DFT results

## K2NiF6 (dipotassium hexafluoronickelate) (Fm-3m)
r2SCAN+U results
magnetization M: 0.00 Bohr magnetons per atom

## (101)-oriented LaRhSb surface (Pnma)
r2SCAN+rVV10 results
workfunction: 2.75 eV

## β-strontium carbodiimide (R-3m)
r2SCAN meta-GGA results
ΔH_f: -0.98 eV/atom
expt.: SrCN2 (phase not stated): formation enthalpy -72.5 kcal/mol (298 K)

## TlCu4Ga3Cl16 (C222)
PBE0 results
ΔH_f: -1.00 eV/atom

## OV⁰ (Ge+Ge cap) in 3C-SiC at strain ε = (+1.5, +1.5, −1.5)%
r2SCAN with broken-symmetry determinants results
energy of the singlet state above the triplet: 0.15 eV

## Si(NH)–Si dimer bearing H3C on the left and OCH3 on the right (+1.5% applied strain)
DFT (PBE) results
energy cost of strain and steric crowding: 1.27 eV per dimer
ionisation energy: 3.66 eV

## Na-doped MgTe (10^17.65 cm⁻³) grown at 680 °C with an anion share of 1
VASP (PBEsol) results
log10 of the hole concentration in cm⁻³: 16.79
log10 concentration at the solubility limit (at./cm³): 19.42
dopant supersaturation: -0.344 eV

## PtIn3 (P42/mnm)
DFT (PBE) results
cell volume per atom: 24.9 Å^3/atom

## Y3Ga5O12 (Ia-3d)
r2SCAN meta-GGA results
ΔH_f: -2.82 eV/atom

## (110)-oriented Heusler YbPd2Pb surface
r2SCAN+rVV10 results
workfunction: 3.68 eV

## Tl2AgPS4 (C222)
rev-vdW-DF2 results
magnetization M: 0.00 Bohr magnetons per atom

## PdBi2 (I4/mmm)
r2SCAN+rVV10 results
cell volume per atom: 24.6 Å^3/atom
expt.: volume 24.46 Å³/atom (diffraction)

## chalcopyrite lithium gallium ditelluride
r2SCAN+rVV10 results
theoretical density: 4.67 g/cm3
ΔE vs. competing phases: -20 meV atom⁻¹
cohesive energy of the solid: 3.13 eV/atom

## V3Cu11Sb2 (P4mm)
r2SCAN meta-GGA results
theoretical density: 8.65 g/cm3
ΔE vs. competing phases: 104 meV atom⁻¹
cohesive energy of the solid: 3.85 eV/atom
D(E_F): 0.38 per eV per atom

## Sm5AgS8 (I-4)
r2SCAN meta-GGA results
theoretical density: 6.07 g/cm3
ΔE vs. competing phases: 20 meV atom⁻¹

## ZnTe with 20% CdTe, doped with 10^18.9 cm⁻³ Li, grown at 950 °C with anion share 1
HSE (33% exact exchange) with PBEsol spin-orbit shift results
acceptor ionization energy: 0.0457 eV

## (112)-oriented ThGa2 surface (I4_1/amd)
DFT (PBE) results
workfunction: 3.92 eV

## KLaTi2O6 (Cmcm)
r2SCAN meta-GGA results
magnetization M: 0.00 Bohr magnetons per atom

## Al2AsSb-on-Ge5Sn3 stack (Ge5Sn3 strain −1.2%, anion-first sequence)
DFT (PBEsol) results
magnitude of the barrier-layer strain ε_b: 0.184 %

## N2/LiF(001) (Na site, ε = +2%)
VASP (PBE-D3) results
binding energy (BE): 0.103 eV

## SnO, doped with 10^17 cm⁻³ Na, grown at 295 °C with anion share 1
Our DFT code (r2SCAN) results
log10 of the hole concentration in cm⁻³: 19.35
acceptor ionization energy: 0.0606 eV
log10 concentration at the solubility limit (at./cm³): 19.11
dopant supersaturation: -0.262 eV

## SnSe grown at 283 °C and anion share 1 with Li and Sb doping concentrations of 10^18.64 and 10^18 cm⁻³
Our DFT code (r2SCAN) results
log10 of the hole concentration in cm⁻³: 19.31
log10 of the compensating charge density in e/cm³: 17.99
log10 concentration at the solubility limit (at./cm³): 19.44
dopant supersaturation: -0.116 eV

## Sr–O complex in 10-nm-thick Ga17In19N36
HSE06 with charge correction, with the valence edge from PBE+U shifted to HSE06 results
E_t − E_v: 0.3959 eV

## C15 CaIr2 (Fd-3m)
r2SCAN meta-GGA results
largest local moment: 0.25 μ_B
magnetisation μ_0M: 0.10 T
magnitude of the spin polarisation of the Fermi-level density of states: 3 %
energy advantage of parallel spin alignment over the best alternative arrangement: 4.3 meV per magnetic atom